First-principles data

ZnCdGeSiO6 in R3 by SevenNet-0+D3(BJ) (machine-learned potential) -> ΔH_f -1.87 eV/atom
Ba4Cu2O3S3 in P1, neutral F interstitial defect (F_i), 36-atom cell by DFT (PBE) -> greatest distance moved by any host atom 0.344 Å
MnFe3 in C2/m by PET-OMat-S (machine-learned potential) -> compression modulus 94 GPa
In5Ga2Sb7 in R3m by DFT (PBEsol) -> ΔH_f -0.07 eV/atom
Mg3Sn in P63/mmc, (0001) surface, 5.2 Å film by r²SCAN+SOC (remark: doubtful: it includes the strain energy of another functional's geometry) -> γ_surf 0.57 J/m²
CaMgO4 in P21/c by r2SCAN meta-GGA (remark: doubtful) -> average electron effective mass 1.73 m₀
trimagnesium diphosphide (11-20) surface in P-3m1, 6.2 Å film by DFT (PBEsol) -> CBM depth below vacuum 4.00 eV
Co2GeSi in P21 by DFT-LDA -> shortest interatomic distance 2.291 Å
TaNb3Mo2 (11-20) surface in P-3m1, 9.1 Å film by DFT (PBEsol) -> average nearest-neighbor distance 2.700 Å, film thickness measured between the outermost atomic centers 6.854 Å, shortest interatomic distance 2.654 Å
tetragonal rutile tin(IV) oxide, N at the O position (N_O), under +2% of biaxial strain in the (001) plane, 1 in 16 by HSE06@PBE -> calculated maximum gap around the Fermi energy 2.657 eV, calculated HOMO-LUMO gap 2.657 eV, total spin moment m_s of the cell 1 Bohr magnetons, maximum local spin moment 0.309 Bohr magnetons; vs observed: undoped SnO2 (rutile, P42/mnm): band gap 3.7 eV
wurtzite aluminium nitride (11-20) surface in P6_3mc, 6.3 Å film by DFT (PBEsol) -> calculated E_g (direct) 2.712 eV; vs observed: bulk AlN (P63mc): band gap 6.0 eV (direct)
AlGa3Te2Se2 in P3m1 by DFT-LDA -> directionally averaged hole effective mass (harmonic mean) 0.161 m₀, ΔH_mix relative to Ga2TeSe (P-6m2) and Al2TeSe (P-6m2) -16.68 meV atom⁻¹
SnSi7 in P-43m, neutral Sn-on-Si antisite (next to 4 Si), 32-atom cell by r2SCAN meta-GGA -> mean outward displacement of first-shell atoms from the defect site 0.177 Å, greatest distance moved by any host atom 0.177 Å
CdHgS2, (11-20)-oriented film, about 8 Å thick, with Te for the outermost S by DFT (PBEsol) -> calculated E_g (direct) 1.430 eV
chalcopyrite zinc tin diarsenide by r2SCAN meta-GGA -> lattice parameter along the a axis 5.864 Å, c 11.77 Å, ρ 5.481 g/cm3, average nearest-neighbor distance 2.505 Å, shortest interatomic distance 2.466 Å; vs observed: a = 5.851, c = 11.704 Å (chalcopyrite, 298 K), density 5.53 g/cm³ (chalcopyrite, pycnometric)
rhombohedral moly disulfide, atomically thin sheet, 4 layers by DFT-LDA -> average electron effective mass 0.70 m₀
TaNbWP3 in P3m1, neutral P-on-W antisite, 24-atom cell, from the pure elements by PET-OMAD-S (machine-learned potential) -> formation energy E_f 2.76 eV
BiSb3S3Te3, atomically thin sheet by r2SCAN meta-GGA (remark: doubtful) -> CBM depth below vacuum 4.63 eV
ZrTaC2 in P4/mmm, neutral O interstitial defect (O_i), 32-atom cell by LAK -> DOS near E_F (about ±0.4 eV) 0.226 states/eV per atom
L12 PtAu3 in Pm-3m, Ni substituting for Pt, 1 in 8 by DFT (PBEsol) -> lattice parameter along the a axis 4.027 Å, mean dopant–neighbour distance over the 12 closest atoms 2.812 Å, volume change per atom -0.726 %
AuAgTe4 in P2/c, neutral missing Ag atom (v_Ag), 24-atom cell, from the pure elements by r2SCAN meta-GGA -> formation energy E_f 0.77 eV
CaPbS2 (11-20) surface in R-3m, 8.1 Å film by DFT-LDA (remark: doubtful: it includes the strain energy of another functional's geometry) -> γ_surf 0.74 J/m²
distrontium copper trioxide (010) surface in Immm, 5.9 Å film by DFT (PBEsol) -> γ_surf 1.16 J/m²
Ga2AlN3 (11-20) surface in P3m1, 6.3 Å film by DFT (PBEsol) -> average nearest-neighbor distance 1.858 Å, film thickness measured between the outermost atomic centers 4.868 Å, shortest interatomic distance 1.797 Å
Mg2Zn3O5 in I-4m2 by DFT (PBE) -> calculated maximum gap around the Fermi energy 1.514 eV, calculated HOMO-LUMO gap 1.514 eV; vs observed: Zn0.6Mg0.4O (alloy, wurtzite, P63mc): optical gap 4.35 eV (film, 298 K, approximate, excitonic absorption edge, barrier layers, optical transmittance)
rock-salt scandium monoantimonide by DFT-LDA -> average volume per atom 23.6 Å³ per atom; vs observed: volume 25.05 Å³/atom (diffraction)
Cu2O in Pn-3m by DFT (PBEsol) -> ΔH_f -0.38 eV/atom; vs observed: formation enthalpy -171 kJ/mol, or -0.591 eV/atom (cubic)
InAl2N3 in Cm, neutral missing In atom (v_In) (site 2 of 2), 36-atom cell by vdW-DF-cx -> total spin moment m_s of the cell 3 Bohr magnetons, maximum local spin moment 0.630 Bohr magnetons
RbGdS2 (11-20) surface in R-3m, 6.1 Å film by PET-OMat-S+D3(BJ) (machine-learned potential) -> γ_surf 0.85 J/m²
Pd2GeSi (100) surface in Pmn2_1, 5.2 Å film by DFT (PBE) -> γ_surf 1.09 J/m²
ZrSiC2 in P63mc, (11-20) surface, 6.6 Å film by PET-OMat-S (machine-learned potential) (remark: doubtful: the cells may differ in a second way, such as a distortion that only some of them made, so their differences needn't come from the stated change) -> γ_surf 1.00 J/m²
ZrSn2S6 in C2/m, atomically thin sheet, 1 layer by PBE+D3(BJ) -> directionally averaged hole effective mass (harmonic mean) 0.348 m₀